Calculated properties

formula; symmetry; experiment; method; volume [Å³/atom]
cubic copper selenophosphate (Cu3PSe4); P-43m, cubic; Cu3PSe4 (Pmn21): volume = 20.39 Å³/atom (diffraction); TM; 20.2
monoclinic HfO8Si2Sn; P2/m, monoclinic; -; N12; 9.8